Computed values

Compound, Symmetry, System, Functional, Remark, Result, experiment
tetragonal ordered K0.5Na0.5NbO3, P4mm, 1 + 1 superlattice, DFT-HSE06, -, median optical transition energy E_med 8.182 eV, -
Sc3CuPt, P2/m, 1 + 1 superlattice, PET-MAD-S 1.6 (machine-learned potential), -, atomic volume 20 A^3/atom, -
rhombohedral Ac2H2ClFI2, R3m, 2 + 2 superlattice, rVV10, -, formation energy -2.0 eV/atom, -
tetragonal ordered InSe0.5S0.5, P4/nmm, 2 + 2 superlattice, HSE12s, -, theoretical energy band gap 0.0 eV, -
monoclinic Ba2CPNI2, Cm, -, DFT-r2SCAN, -, atomic volume 35 A^3/atom, -
rhombohedral TiVN2, R-3m, 2 + 2 superlattice, DFT-r2SCAN, -, formation energy -1.6 eV/atom, -
orthorhombic ordered Ba0.5Ca0.5Mg2Sb2, Cmme, 2 + 2 superlattice, DFT-r2SCAN, -, formation energy -0.8 eV/atom, -
rhombohedral NbMoS4, R3m, 1 + 1 superlattice, DFT (LDA), -, density of electronic states g(E) within roughly 0.4 eV on either side of the Fermi level 0.380 states/eV per atom, -
monoclinic Na2RhSbSe4, P21/m, 2 + 2 superlattice, BEEF-vdW, -, formation energy -0.6 eV/atom, -
GdTi2Ir2, I4/mmm, -, DFT-r2SCAN, -, atomic volume 19 A^3/atom, -
Gd4BiSbO4, Pmmn, 2 + 2 superlattice, DFT-HSE06, -, total magnetic moment per atom 2.8 Bohr magnetons per atom, -
ScCoB2, Amm2, -, DFT-r2SCAN, doubtful: it relaxed to a cell whose proportions differ from the given one's by over 8%, atomic volume 12 A^3/atom, -
cubic ordered Cs0.5K0.5NbN2, F-43m, -, DFT-r2SCAN, -, atomic volume 22 A^3/atom, -
monoclinic AgLaPdPtAl2, P2/c, 2 + 2 superlattice, DFT-r2SCAN, -, formation energy -0.8 eV/atom, -
Ba2MoWO8, I-4, 1 + 1 superlattice, DFT-r2SCAN, -, atomic volume 17 A^3/atom, -
beta-Sn, I41/amd, -, OFR2, -, theoretical energy band gap 0.0 eV, "band gap = 0 eV (a metal, no gap)"